Simulation summary

According to r²SCAN, SnSi2O6 [C222] has a calculated VBM–CBM gap of 4.0 eV. According to LDA, Heusler TiCo2Mn [Fm-3m] (+3.6% shear strain between [110] and [001]) has a DOS near EF (about ±0.2 eV) of 0.553 states/eV per atom, an avg. Fermi velocity vF of 2.586 10⁵ m/s, a spin polarization near the Fermi level of 39.13 % and a maximum atom-resolved spin moment of 2.902 Bohr magnetons. At the GGA-PBE level, hexagonal Co2Ni2SiGe [P-6m2, #187] shows a cell volume per atom of 11 Å³/atom. At the PET-OMAD-S (machine-learned potential) level, monoclinic Ti2ZrMoSi4 [Pm, #6] shows a cell volume per atom of 15 Å³/atom. At the GGA-PBE level, tetragonal Y3Si6N11 [P4bm, #100] (-1% uniaxial strain along [001]) shows a unit cell dimension a of 9.974 angstrom, a lattice parameter c of 4.839 angstrom, a theoretical density of 4.066 g/cm³, a mean distance to the closest neighbouring atom of 1.819 angstrom, a d_min(N–first shell) of 1.684 angstrom and a longest N–X distance (X = first-shell neighbor) of 1.759 angstrom. According to GLLB-SC, rhombohedral K4BePAs [R3m, #160] (+2.25% shear strain between [1-100] and [0001]) (remark: doubtful) has a directionally averaged hole effective mass (harmonic mean) of 3.551 m₀. Measurements on HfN (Fm-3m) find a plasma energy of 7.3 eV (film, 295 K, Drude-Lorentz fit to published optical spectra). At the GGA-PBE level, rock-salt HfN [Fm-3m] (at 3 GPa) shows a DOS near EF (about ±0.2 eV) of 0.306 states/eV per atom, an avg. Fermi velocity vF of 10.82 10⁵ m/s, a direction-averaged Drude plasma frequency of 9.223 eV and a (ρλ)_avg over directions of 6.564 10⁻¹⁶ Ω m². At the LDA level, SnSi7 [Pm] shows a cell volume per atom of 21 Å³/atom.